formula & symmetry & case & functional & V/N [Å³ per atom] & measured \\
\hline
Li$_2$PbGeS$_3$Se & No. 35 & Cm ordering, 44% unlike pairs & HSE06 hybrid DFT & 22 & - \\
C$_6$H$_{13}$ClN$_2$ & No. 36 & 2 GPa & r2SCAN+D4 & 7 & C6H13ClN2 (Cmc21) at ambient pressure: volume = 8.63 Å³/atom (295 K, diffraction) \\
Sc$_4$AsSe$_4$ & No. 12 & - & r2SCAN meta-GGA & 22 & - \\
Au8Zn2Ga & C2/m & - & SOGGA11 & 17 & - \\
Pd$_4$AgAu$_2$ & No. 15 & - & PET-OMat-S (machine-learned potential) & 16 & - \\
C18H10Cl2O2S2 & P-1 & at 2 GPa & HSE06+D3 & 10 & C18H10Cl2O2S2 (P-1) at ambient pressure: volume = 11.20 Å³/atom (130 K, diffraction) \\
Ti$_5$Nb & No. 38 & uniaxial strain ∥ [001]: -1% & r2SCAN meta-GGA & 17 & - \\
Au$_5$NiAs & No. 123 & - & GGA-PBEsol & 17 & - \\
Sr$_3$CoZnO$_6$ & No. 167 & spin-polarized, FM & r2SCAN meta-GGA & 13 & Sr3CoZnO6 (R-3c): volume = 13.04 Å³/atom (295 K, diffraction) \\
LaCuAl$_4$Ge$_2$ & No. 166 & - & MACE-MPA-0 (machine-learned potential) & 20 & - \\
LiZnCdGaSe$_4$ & No. 82 & - & PET-OMat-S (machine-learned potential) & 25 & - \\
LaCe$_2$In$_2$ & No. 44 & - & PET-OMat-S (machine-learned potential) & 30 & - \\